Computed values

- Ga3CuNi2 (P-3m1, #164), in the unit cell of Ni2CuAl3: DFT-HSE06 theoretical bandgap energy 0.0 eV
- B2 RuV (Pm-3m, #221), +2% equibiaxial strain in (110): rev-vdW-DF2 density of states within about 0.2 eV of the Fermi energy 1.769 states/eV per atom, Fermi velocity averaged over the Fermi surface 2.811 10⁵ m/s, strain energy 11.98 meV per atom, mean in-plane stress (negative in compression) 7.016 GPa
- GaPdLaSi (R3m, #160): DFT-PBEsol formation energy -0.8 eV per atom
- NbSiAs (P4/nmm, #129): DFT-r2SCAN (remark: doubtful) intraband plasma energy for polarisation parallel to the c axis 1.912 eV, ρλ figure of merit for c-axis transport 67.00 10⁻¹⁶ Ω m²
- SbO2 (C2/c, #15), in the unit cell of BiO2: DD-RSH-CAM theoretical lowest direct band-gap energy E_dir 3.584 eV [expt.: unstrained SbO2 (Pna21): band gap 3.26 eV (powder, UV-vis absorption at room temperature)]
- Ba3As6N8O6 (P-3): SevenNet-0 (machine-learned potential) VRH shear modulus G 26.76 GPa, Hill-averaged Young's modulus 69.36 GPa, C11 111.2 GPa, C12 47.20 GPa, C13 29.19 GPa, C33 85.30 GPa
- ZrTi2Ni3Si3 (P3m1), -1.5% biaxial strain in the (0001) plane: MS2 theoretical bandgap energy 0.7 eV
- zinc-blende SiGe (F-43m), +1.2% shear strain between [001] and [110]: DFT-PBEsol strain energy 0.673 meV per atom, σ_shear 0.839 GPa
- PbBaTe2 (R-3m, #166), in the unit cell of BaCaTe2: DFT-r2SCAN nearest-neighbor distance averaged over all atoms 3.325 Å, average Pb-site bond length (6 nearest neighbors) 3.285 Å
- SnGe (Imm2, #44), [010], [100] shear strain component = +3.38%: SOGGA strain energy 2.386 meV per atom, σ_shear 0.800 GPa
- Zn2PtCa (P4/mmm, #123): rev-vdW-DF2 (remark: without LO-TO splitting) highest-frequency Γ mode without LO–TO splitting 254 cm⁻¹
- GdLuCo2Si2 (Imma): DFT-HSE06 formation energy -0.6 eV per atom
- Bi4In4HgSe (R3m, #160): GAM atomic volume 42 Å3/atom
- CuInSb (P21/m): DFT-PBEsol bulk modulus K 58 GPa
- AgPdMg4 (P4/mmm, #123): N12 density of states within about 0.2 eV of the Fermi energy 0.337 states/eV per atom, VRH shear modulus G 30.15 GPa, Hill-averaged Young's modulus 77.99 GPa, C11 89.94 GPa, C12 52.70 GPa, C13 54.86 GPa
- ScY2CdC (P4/mmm, #123): DFT-HSE06 theoretical bandgap energy 0.0 eV